crystal & space group & system & observed & functional & remark & result \\
\hline
inverse perovskite Sr$_{3}$SnO & - & +3% shear, axes [110] and [001] & - & PBEsol & - & energy relative to the unstrained cell 3.053 meV/atom; shear stress 1.237 GPa \\
TiNb$_{3}$CN$_{3}$ & P3m1 & under uniaxial strain of -3.6% in the [11-20] direction & - & PBEsol & - & density of states within about 0.2 eV of the Fermi level 0.385 states/eV per atom; energy relative to the unstrained cell 14.43 meV/atom; uniaxial stress, positive in tension -12.84 GPa \\
CsCl-type InY & - & - & - & PBEsol & - & density of states within about 0.2 eV of the Fermi level 0.491 states/eV per atom; mean Fermi velocity 4.135 10⁵ m/s; shear modulus (Hill average) 23.56 GPa; Young's modulus (Hill average) 63.05 GPa; elastic constant C11 73.66 GPa; elastic constant C12 60.45 GPa \\
rhombohedral KNbO$_{3}$ & R3m & - & KNbO3 (P4mm): volume = 12.98 Å³/atom (diffraction) & PET-OMAD-S (machine-learned potential) & - & volume 12.9 Å³ per atom \\
V$_{6}$CuTeSe & P-6 & - & - & SevenNet-l3i5 (machine-learned potential) & doubtful: it relaxed to a cell whose proportions differ from the given one's by over 8% & bulk modulus 153 GPa \\
Ir4Rh4Zn4MgAl3 & P-42m & - & - & HSE06 & - & volume 13.5 Å³ per atom \\
SrPd$_{2}$SnP & I4mm & -2.4% isotropic strain within the (001) plane & - & r²SCAN & - & strain normal to the (001) plane 3.010 % \\
SnGe$_{4}$Se$_{3}$Te$_{2}$ & I4mm & +2% isotropic strain within the (110) plane & - & MACE-MPA-0 (machine-learned potential) & - & volume 27.1 Å³ per atom \\
CuAu$_{5}$In$_{2}$ & Pmm2 & ε$_{biax}$ = +2% in the (010) plane, all other strains zero & - & r²SCAN & - & mean distance to the nearest neighbour 2.844 Å; shortest distance from In to its first shell of neighbours 2.881 Å; longest distance from In to its first shell of neighbours 3.097 Å \\
KYHfTiO$_{6}$ & F-43m & - & - & r²SCAN & - & computed smallest direct gap 2.748 eV \\
Nb$_{2}$MoAu$_{2}$ & I4/mmm & - & - & PET-MAD-S 1.6 (machine-learned potential) & - & bulk modulus 166 GPa \\
MgVF$_{6}$ & C2/m & +1% isotropic strain within the (100) plane & - & PBEsol & - & largest spin moment on one atom 0.891 μB; energy relative to the unstrained cell 0.682 meV/atom; mean in-plane stress, positive in tension 0.792 GPa \\